According to HSE06 hybrid DFT, the neutral Ga vacancy (V_Ga) (next to 5 Ga) in SrCuGa6 in P4/mmm (supercell size: 32 atoms, reference: pure elements) (remark: doubtful: it includes the strain energy of another functional's geometry) has an E_form of 1.0 eV.
At the DFT (PBEsol) level, a neutral Au-on-Sn antisite defect (Au_Sn) (site 3 of 3) in AuCu6Sn5 in P-6m2 (supercell size: 36 atoms, reference: pure elements) shows an E_form of 0.6 eV.
At the DFT-LDA level, TaO2I in Cmcm (remark: doubtful: it includes the strain energy of another functional's geometry) shows an E_form of -2.5 eV per atom.
According to HSE06 hybrid DFT, the (100) surface of Sc2Te3 in Fddd (4.1 Å film) has a theoretical Eg of 1.6 eV.
At the r2SCAN+D3(BJ) level, Te at the S position (Te_S) in GaS (gallium(II) sulfide) in R-3m (on 1 of 26 sublattice sites) shows a theoretical maximum gap around the Fermi energy of 1.988 eV and a theoretical energy of the lowest unoccupied state relative to the highest occupied state of 1.988 eV. In the lab, GaS (3-layer polytype, R-3m) shows a band gap of 2.55 eV (film, room-temperature photoluminescence).
At the DFT (PBEsol) level, RhCo3Ni2 in Pm (remark: doubtful: it relaxed to a cell whose proportions differ from the given one's by over 8%) shows a volume of 11 Å^3/atom.
According to OFR2, Zr2TiPt9 in P-3m1 (remark: doubtful: it includes the strain energy of another functional's geometry) has an E_form of -1.0 eV per atom.
According to HSE06 hybrid DFT, the neutral O vacancy (V_O) (site 1 of 4) in CaPbTi2O6 in Amm2 (supercell size: 30 atoms, reference: pure elements) has an E_form of 5.9 eV.